wurtzite GaP in P63mc, +0.8% biaxial strain in the (10-10) plane by GFN1-xTB (tight binding) => volume per atom 22.8 Å3/atom; vs experiment: unstrained GaP (F-43m): volume = 20.24 Å³/atom (diffraction)
C4HfSi3 in R3m, in the TiSi3C4 lattice by GFN1-xTB (tight binding) => theoretical smallest valence-to-conduction band gap at the same k-point 1.441 eV
InNSn2 in P6_3/mmc by MACE-MPA-0 (machine-learned potential) => frequency of the lowest Γ-point optical mode (negative values denote imaginary frequencies) -190.3 cm-1
Ruddlesden-Popper Sr2HfO4 in I4/mmm by PET-OMAD-S (machine-learned potential) => frequency of the lowest Γ-point optical mode (negative values denote imaginary frequencies) 41.55 cm-1
CrB-type calcium monosilicide by WC => theoretical band gap Eg 0.00 eV
Si6TaWZr in P2, uniaxial [010] strain of -0.75% by PBE => density of states within about 0.2 eV of the Fermi energy 0.302 states/eV per atom
BiCuLi2 in Fm-3m, external pressure of 16 GPa by AM05 => density of states within about 0.2 eV of the Fermi energy 0.274 states/eV per atom, avg. Fermi velocity vF 8.510 10⁵ m/s
thortveitite-type indium digermanate, external pressure of 6 GPa by PBE+D3 => theoretical band gap Eg 2.08 eV; vs experiment: In2Ge2O7 (C2/m) at ambient pressure: band gap = 4.43 eV
WNb3 in P2/m by PBE+SOC => density of states within about 0.2 eV of the Fermi energy 1.046 states/eV per atom, avg. Fermi velocity vF 4.714 10⁵ m/s
zinc metatitanate (ZnTiO3) in R-3, in the CdTiO3 lattice by PBEsol => theoretical smallest valence-to-conduction band gap at the same k-point 3.078 eV; vs experiment: unstrained ZnTiO3 (R-3): band gap = 3.1 eV
ordered Mg0.5Zn0.5O in Fmm2 by rigid-ion Morse (force field) => volume per atom 11.9 Å3/atom
Fe2O8WZr in Amm2 by PET-OMat-S (machine-learned potential) (remark: not the ground state) => frequency of the lowest Γ-point optical mode (negative values denote imaginary frequencies) 90.30 cm-1
AuCu2Sn in P-6m2 by SevenNet-l3i5 (machine-learned potential) (remark: without LO-TO splitting) => ω_max(Γ) 244 cm-1
In2S3 in R-3m, +0.75% biaxial strain in the (0001) plane by HSE06@PBE => theoretical band gap Eg 1.20 eV; vs experiment: unstrained In2S3 (β, I41/amd): band gap = 2.0 eV (direct)
Ge6Mn6Y in P6/mmm by PBE => enthalpy of formation -0.31 eV atom⁻¹
β-trisilicon tetranitride in P6_3/m by r2SCAN (remark: doubtful: it includes the strain energy of another functional's geometry) => enthalpy of formation -1.32 eV atom⁻¹; vs experiment: formation enthalpy = -828 kJ/mol, or -1.226 eV/atom (powder, 298.15 K, fluorine combustion calorimetry)
CdCuMg2 in Fm-3m by SevenNet-0 (machine-learned potential) (remark: without LO-TO splitting) => ω_max(Γ) 208 cm-1
defect chalcopyrite zinc selenogallate in I-4, +2% equibiaxial strain in (001) by GLLB-SC => theoretical smallest valence-to-conduction band gap at the same k-point 2.304 eV; vs experiment: unstrained ZnGa2Se4 (defect chalcopyrite, I-4): band gap = 2.2 eV (298 K, approximate)
tetragonal perovskite potassium metaniobate by r²SCAN+D3(BJ)-ATM (remark: doubtful) => harmonic mean of the directional hole effective masses 1.489 m0
C3GeSi3Sn in P3m1, +1.2% equibiaxial strain in (11-20) by GFN1-xTB (tight binding) => density of states within about 0.2 eV of the Fermi energy 0.132 states/eV per atom, strain energy Es 3.730 meV per atom, mean biaxial stress (tension positive) 3.531 GPa
NaTl-type LiCd in Fd-3m by r2SCAN => volume per atom 18.5 Å3/atom
SnTiS4 in P-3m1 by PBE+D3(BJ) => crystal density 3.995 g/cm³, average nearest-neighbor distance 2.497 Å, a-axis length 3.531 Å, c-axis lattice parameter 11.35 Å, mean distance between the titanium site and the 6 closest atoms 2.449 Å
ordered WS1.5Se0.5 in P3m1 by LDA => theoretical smallest valence-to-conduction band gap at the same k-point 1.487 eV
ThSbSe in P4/nmm by r2SCAN => crystal density 8.890 g/cm³, average nearest-neighbor distance 3.038 Å, a-axis length 4.289 Å, c-axis lattice parameter 8.788 Å, mean distance between the selenium site and the 5 closest atoms 3.105 Å
AlBi2MnO6 in Amm2 by PBEsol => enthalpy of formation -1.82 eV atom⁻¹
C49 titanium disilicide in Cmcm, uniaxial [010] strain of -0.75% by PBEsol => maximum distance from Si to its first-shell neighbors 3.082 Å, average transverse strain 0.122 %
Co6CuFe5Pt2 in P4mm by EAM (force field) => shear modulus (VRH average) 70.44 GPa, E_VRH 189.4 GPa, elastic stiffness coefficient c11 241.5 GPa, elastic stiffness coefficient c12 189.3 GPa, elastic stiffness coefficient c13 180.6 GPa, elastic stiffness coefficient c33 241.1 GPa
hafnium trisulphide (HfS3) in P2_1/m, +1.5% equibiaxial strain in (001) by SevenNet-l3i5+D3(BJ) (machine-learned potential) => volume per atom 20.2 Å3/atom
Cl2Li5N in R-3m, uniaxial [1-100] strain of -1.5% by PBEsol => static dielectric constant κ 9.9
Fe2Ni9Pt in P4/mmm, uniaxial [100] strain of -1% by PBE => volume per atom 11.4 Å3/atom
CdSbTe3 in C2/m by r²SCAN+rVV10 (remark: doubtful: it includes the strain energy of another functional's geometry) => enthalpy of formation -0.08 eV atom⁻¹
InSbSe3 in R3m, +1.5% equibiaxial strain in (0001) by rVV10 => harmonic mean of the directional hole effective masses 0.355 m0, strain energy Es 3.179 meV per atom, mean biaxial stress (tension positive) 1.221 GPa